## V8O7Cl2 in P-3m1
r2SCAN+rVV10 results
volume: 11 Å³/atom

## Sc2H in P-3m1
DFT-PBE results
net magnetic moment: 0.0 μB/atom

## BaIr2Al2 in I4/mmm
DFT (r2SCAN) results
density: 9.15 g/cm³
energy above competing phases: 163 meV/atom
cohesive energy: 5.36 eV/atom
states at Fermi level: 0.20 per eV per atom

## B-Gd2O3
DFT-PBE results
net magnetic moment: 0.0 μB/atom

## Li3La3Bi4 in I-43d
r2SCAN+rVV10 results
density: 7.98 g/cm³
energy above competing phases: 160 meV/atom
cohesive energy: 3.66 eV/atom

## α-GeTe in R3m
DFT-PBEsol results
density: 6.35 g/cm³
experiment: density = 6.14 g/cm³

## Cs4MgCr3Br12 in Im-3
DFT (r2SCAN) results
largest atomic moment: 3.60 μB
magnetisation: 0.23 T
size of the spin polarisation at Fermi level: 100 %
lead of parallel spins over the best other order: 80 meV per magnetic atom

## orthorhombic Mo4O11 in Pnma
r2SCAN+U results
formation energy: -1.9 eV/atom
experiment: Mo4O11 (phase not stated): formation enthalpy = -2809.3 kJ/mol (298 K)

## YAuO2 in R-3m
hybrid DFT (HSE06) results
formation energy: -2.3 eV/atom

## BHS in I-4
DFT (r2SCAN) results
volume: 11 Å³/atom

## rock-salt FeN
DFT (r2SCAN) results
volume: 9 Å³/atom
experiment: FeN (F-43m): volume = 9.99 Å³/atom (diffraction)

## AsCl3 in P212121
r2SCAN+D4 results
calculated least direct gap: 4.54 eV

## ZnBe2MoN4 in Pmn21
DFT (r2SCAN) results
volume: 10 Å³/atom

## SrTiF6 in R-3m
r2SCAN+U results
formation energy: -3.9 eV/atom

## Mn2ReO6 in P42/mnm
DFT (r2SCAN) results
formation energy: -1.9 eV/atom

## MgRuGe in P4/nmm
DFT-PBE results
formation energy: -0.3 eV/atom

## Mn3IrH in P63/mmc, double counting: fixed, kelvin: 600
PBEsol+DMFT at 600 K with a fixed double counting, paramagnetic results
paramagnet's gap by DMFT: 0.0 eV
paramagnet's largest lasting local moment along one axis by DMFT: 3.3 μB
largest instantaneous local moment along one axis by DMFT: 3.52 μB

## EuB2O3F2 in P321
DFT (r2SCAN) results
calculated band gap: 2.6 eV

## Y2FeN3 in Immm
DFT (r2SCAN) results
formation energy: -1.4 eV/atom

## K3RuO3 in Cmcm
DFT (r2SCAN) results
formation energy: -1.4 eV/atom

## HgAu2SiTe4 in I222
r2SCAN+rVV10 results
volume: 30 Å³/atom

## Sr3Rh2Si3O12 in Ia-3d
DFT (r2SCAN) results
net magnetic moment: 0.0 μB/atom

## EuF2 in Fm-3m
r2SCAN+U, with Eu²⁺ and U = 5 eV results
position of the lowest empty 4f level by r2SCAN+U: 15.6 eV
position of the highest filled 4f level by r2SCAN+U: 4.8 eV

## AgFe3O6 in R3
DFT (r2SCAN) results
largest atomic moment: 3.65 μB
magnetisation: 0.34 T
lead of parallel spins over the best other order: -160 meV per magnetic atom

## K5Co2S6 in Cm
DFT (r2SCAN) results
formation energy: -1.0 eV/atom

## Cs2SiF6 in Fm-3m
r2SCAN0 results
volume: 19 Å³/atom
experiment: volume = 19.52 Å³/atom (diffraction)

## Er7P2Se6 in Fm-3m
DFT (r2SCAN) results
density: 7.90 g/cm³
energy above competing phases: 2 meV/atom
states at Fermi level: 0.30 per eV per atom

## CsAuTeS2 in C2/c
r2SCAN+rVV10 results
density: 5.54 g/cm³
energy above competing phases: 27 meV/atom
cohesive energy: 3.21 eV/atom

## Mg2Cu3Si in R-3m
DFT-PBE results
net magnetic moment: 0.0 μB/atom

## CsKKr4Te in P-6m2
DFT (r2SCAN) results
formation energy: -0.4 eV/atom

## Na2V4O9 in P4/n
r2SCAN+U+rVV10 results
volume: 13 Å³/atom

## GaAlSb2 in P-4m2
DFT (LDA) results
volume: 28 Å³/atom